{"compound": "CrTiSi3C5", "space_group": "P3m1", "system": "+0.5% biaxial strain in the (0001) plane", "method": "r²SCAN", "mean atomic volume [Å^3/atom]": 11.2}
{"compound": "SrAl", "space_group": "Cmcm", "method": "MS1", "remark": "doubtful: it relaxed to a cell whose proportions differ from the given one's by over 8%", "mean atomic volume [Å^3/atom]": 33.5}
{"compound": "Pb2BiNbO6 (lead bismuth niobium oxide)", "space_group": "#146", "method": "r²SCAN+rVV10", "mean atomic volume [Å^3/atom]": 15.7}
{"compound": "YMoPb intermetallic", "space_group": "#129", "method": "r²SCAN", "mean atomic volume [Å^3/atom]": 23.2}
{"compound": "BaSrCdAs2", "space_group": "Cmc21", "method": "PET-OMat-S (machine-learned potential)", "mean atomic volume [Å^3/atom]": 31.3}
{"compound": "CsNaPdH2 (cesium sodium palladium hydride)", "space_group": "#160", "method": "GGA-PBEsol", "mean atomic volume [Å^3/atom]": 24.8}
{"compound": "Cs2CaS2 (cesium calcium sulfide)", "space_group": "#72", "method": "HSE", "mean atomic volume [Å^3/atom]": 38.4}
{"compound": "AlRuGa intermetallic", "space_group": "#63", "method": "r²SCAN", "mean atomic volume [Å^3/atom]": 13.8}
{"compound": "InAl3N3P", "space_group": "#6", "system": "-2.25% (001) biaxial strain", "method": "GGA-PBEsol", "mean atomic volume [Å^3/atom]": 13.3}
{"compound": "CsNaSe (cesium sodium selenide)", "space_group": "#131", "method": "PET-OMat-S (machine-learned potential)", "mean atomic volume [Å^3/atom]": 41.7, "experimental value": "CsNaSe (P4/nmm): volume = 33.56 Å³/atom (diffraction)"}
{"compound": "YSeF", "space_group": "P-6m2", "method": "r²SCAN", "mean atomic volume [Å^3/atom]": 18.3, "experimental value": "YSeF (Pnma): volume = 21.28 Å³/atom (diffraction)"}
{"compound": "SbGaS3", "space_group": "#161", "method": "WC", "mean atomic volume [Å^3/atom]": 21.9}
{"compound": "Rh2AgSn", "space_group": "Fm-3m", "method": "GGA-PBEsol", "mean atomic volume [Å^3/atom]": 15.6}
{"compound": "L21 ZrPd2Sn", "method": "PET-MAD-S 1.6 (machine-learned potential)", "mean atomic volume [Å^3/atom]": 17.9}
{"compound": "C5Si3", "space_group": "Pm", "method": "GGA-PBEsol", "mean atomic volume [Å^3/atom]": 9.2}
{"compound": "Rb2CdF6", "space_group": "Fm-3m", "method": "r²SCAN", "mean atomic volume [Å^3/atom]": 17.6}